First-principles data

We ran r2SCAN meta-GGA on CuRuNbW [P2/m, monoclinic] and found that its mean atomic volume is 14.7 A^3/atom. We ran PET-MAD-S 1.6 (machine-learned potential) on SnZn<sub>2</sub>In<sub>3</sub> [P4/mmm, tetragonal] and found that its wavenumber of the lowest-lying optical phonon at the Brillouin zone centre (negative if imaginary) is -33.49 cm-1. We ran DFT (PBEsol) on MoNa<sub>2</sub>OF<sub>5</sub> [I4mm, tetragonal] and found that its formation energy per atom is -2.50 eV atom⁻¹. We ran TM on ZnNi<sub>2</sub>Sc<sub>3</sub> [P4/mmm, tetragonal] and found that its mean atomic volume is 16.3 A^3/atom. When Zn<sub>3</sub>AuCu<sub>2</sub>La<sub>3</sub>Mg<sub>3</sub> [Imm2, orthorhombic] is calculated with BEEF-vdW, the computed energy gap is 0.00 eV. When GaZn<sub>2</sub>Ca<sub>3</sub> [P4/mmm, tetragonal] (+1% biaxial strain in the (100) plane, other dimensions held) is calculated with PET-OMAD-S (machine-learned potential), the E<sub>strained</sub> − E<sub>unstrained</sub> is 1.217 meV/atom and the average in-plane stress (tensile positive) is 0.810 GPa. When NiLuSiN [P4/nmm, tetragonal] is calculated with MS-PBEl (remark: doubtful: it includes the strain energy of another functional's geometry), the formation energy per atom is -1.02 eV atom⁻¹. When BiRb<sub>2</sub>KF<sub>6</sub> [R3, rhombohedral] is calculated with DFT (PBEsol), the ⟨ε<sub>∞</sub>⟩ is 2.204, the directionally averaged long-wavelength refractive index is 1.485 and the birefringence Δn (n<sub>e</sub> − n<sub>o</sub>) is -0.012. We ran HSE06 hybrid DFT on Ba2Sc2O5 [P4/mmm] and found that its computed energy gap is 2.98 eV. We ran DFT-LDA on Ag2AlInO4 [C2/m] and found that its ΔH<sub>mix</sub> relative to AgAlO<sub>2</sub> (R-3m) and AgInO<sub>2</sub> (R-3m) is 50.26 meV/atom. When ordered GeS<sub>0.4</sub>Se<sub>1.2</sub>Te<sub>0.4</sub> [P3m1, trigonal] is calculated with DFT-LDA, the computed energy gap is 0.00 eV. When BiCdSrF [P4/nmm, tetragonal] (+2% uniaxial strain along [110], other dimensions held) is calculated with HSE06 hybrid DFT, the average nearest-neighbor distance is 2.790 angstrom, the shortest Cd nearest-neighbour distance is 2.998 angstrom and the d<sub>max</sub> from Cd to its first coordination shell is 3.268 angstrom. When Ni<sub>2</sub>PdCo [R3m, rhombohedral] is calculated with HISS (remark: doubtful: the cell isn't fully relaxed), the near-Fermi-level density of states (DOS, window half-width ≈ 0.2 eV) is 0.302 states/eV per atom, the spin polarization near the Fermi level is -25.70 % and the largest local spin magnetic moment μ<sub>spin</sub> is 1.962 μB. When V<sub>2</sub>Ba<sub>2</sub>Se<sub>2</sub>OF<sub>2</sub> [I4/mmm, tetragonal] is calculated with DFT (PBEsol) (remark: not the ground state; doubtful: it relaxed to a cell whose proportions differ from the given one's by over 8%), the wavenumber of the lowest-lying optical phonon at the Brillouin zone centre (negative if imaginary) is 80.38 cm-1. We ran DFT (PBEsol) on YLuInF7 [Amm2] and found that its mean atomic volume is 16.6 A^3/atom. When CoZn<sub>3</sub>N [P4/mmm, tetragonal] is calculated with PBEsol+SOC, the magnetization M is 0.12 μ_B/atom. We ran DFT (PBEsol) on LuF<sub>3</sub> [Pm-3m, cubic] (started as R-3c) and found that its mean atomic volume is 19.3 A^3/atom. When Sr<sub>4</sub>Te<sub>3</sub> [R-3m, rhombohedral] (+2% uniaxial strain along [11-20]) is calculated with r2SCAN meta-GGA, the mean atomic volume is 41.9 A^3/atom. When SrTe<sub>2</sub> [C2/c, monoclinic] is calculated with HSE06 hybrid DFT, the mean first-shell distance ⟨R⟩ for the Te site is 2.825 angstrom. When Cu₂AgVTe₄ [P-42m] is calculated with DFT-LDA, the K<sub>0</sub> is 35 GPa. We ran HSE06 hybrid DFT on CuInSTe [I212121] and found that its computed energy gap is 0.78 eV. When Au2CuPS4 [I-4] is calculated with SCAN+rVV10, the formation energy per atom is -0.14 eV atom⁻¹. When hexagonal MoP (-3% biaxial strain in the (11-20) plane) is calculated with HSE03, the mean atomic volume is 13.6 A^3/atom. As measured, unstrained MoP (P-6m2) has a volume of 14.35 Å³/atom (diffraction). When Sn<sub>3</sub>Cu<sub>2</sub>Sc [P6/mmm, hexagonal] (on the lattice of ScCu2Al3) is calculated with r2SCAN meta-GGA, the wavenumber of the lowest-lying optical phonon at the Brillouin zone centre (negative if imaginary) is -136.3 cm-1. When ordered Cd<sub>0.4</sub>Zn<sub>0.6</sub>S<sub>0.2</sub>Se<sub>0.8</sub> [R3m, rhombohedral] (-4.5% biaxial strain in the (11-20) plane) is calculated with HSE06 hybrid DFT, the mean atomic volume is 23.5 A^3/atom. We ran DFT (PBEsol) on ordered FeSn<sub>0.5</sub>Ge<sub>0.5</sub> [Fm-3m, cubic] (on the lattice of Fe2AlGe) and found that its near-Fermi-level density of states (DOS, window half-width ≈ 0.2 eV) is 0.583 states/eV per atom, its average electron speed at the Fermi level is 1.889 10⁵ m/s and its largest local spin magnetic moment μ<sub>spin</sub> is 0.000 μB. When Zn<sub>2</sub>LaSrSb<sub>2</sub> [P-3m1, trigonal] (on the lattice of SrLaCu2Sb2) is calculated with r2SCAN meta-GGA, the average nearest-neighbor distance is 2.838 angstrom and the average distance from the Zn site to its 3 nearest neighbors is 2.667 angstrom. When ordered Ba<sub>0.5</sub>Sr<sub>0.5</sub>Mo<sub>0.5</sub>W<sub>0.5</sub>O<sub>4</sub> [I-4m2, tetragonal] is calculated with DFT (PBEsol), the mean atomic volume is 17.8 A^3/atom. We ran DFT-LDA on GaVF<sub>6</sub> [R-3, rhombohedral] (+2.25% biaxial strain in the (0001) plane) (remark: doubtful: it relaxed to a cell whose proportions differ from the given one's by over 8%) and found that its largest local spin magnetic moment μ<sub>spin</sub> is 1.800 μB, its E<sub>strained</sub> − E<sub>unstrained</sub> is 2.560 meV/atom and its average in-plane stress (tensile positive) is 1.619 GPa. We ran DFT-LDA on TlTeS [Cmcm, orthorhombic] (at 4.5 GPa) (remark: doubtful) and found that its near-Fermi-level density of states (DOS, window half-width ≈ 0.2 eV) is 0.376 states/eV per atom. We ran DFT (PBEsol) on ordered Sc<sub>0.5</sub>Ga<sub>0.5</sub>N [Cm, monoclinic] (+2% uniaxial strain along [010]) and found that its wavenumber of the lowest-lying optical phonon at the Brillouin zone centre (negative if imaginary) is 131.9 cm-1. When IrTaSi [F-43m, cubic] (-0.75% biaxial strain in the (001) plane) is calculated with TPSS, the computed E<sub>g</sub> (direct) is 1.367 eV.